DFT results

Q: What does r2SCAN-L give for PdPt2Ni (space group P4/mmm)?
A: The E_f is -0.10 eV per atom.

Task: estimate the vdW-DF2 result for Ga2Ti6N (space group P-3m1).
Answer: E_f -0.59 eV per atom

Task: estimate the PET-OMat-S (machine-learned potential) result for MgIr2Sn2 (space group P-3m1).
Answer: E_f -0.31 eV per atom

Task: estimate the PET-OMat-S (machine-learned potential) result for B11 AgTi.
Answer: E_f -0.06 eV per atom
Experiment gives AgTi (P4/nmm) a formation enthalpy of -3.199 kJ/mol (powder, direct synthesis calorimetry).

Task: estimate the GGA-PBEsol result for Sn2RuNiLa (space group I-4m2).
Answer: E_f -0.39 eV per atom

Q: What does GGA-PBEsol give for Pt5Pd3B4 (space group Cm)?
A: The E_f is -0.29 eV per atom.

Task: estimate the r²SCAN result for B6C (space group R-3m).
Answer: E_f -0.06 eV per atom

Q: What does r2SCAN+SOC give for ZnMgTe2 (space group Pmn21)?
A: The E_f is -0.78 eV per atom.

Q: What does LDA give for CaSr2SbBr2Cl (space group P4/mmm) (remark: doubtful: it includes the strain energy of another functional's geometry)?
A: The E_f is -1.95 eV per atom.

Q: What does GGA-PBEsol give for CsSbSTe (space group R3m)?
A: The E_f is -0.61 eV per atom.

Q: What does GGA-PBEsol give for Hf2NbPt (space group Fm-3m)?
A: The E_f is -0.50 eV per atom.

Q: What does mBEEF give for AlB2-type ScB2 (space group P6/mmm)?
A: The E_f is -0.84 eV per atom.
Experiment gives it a formation enthalpy of -307 kJ/mol (AlB2 type, solution calorimetry).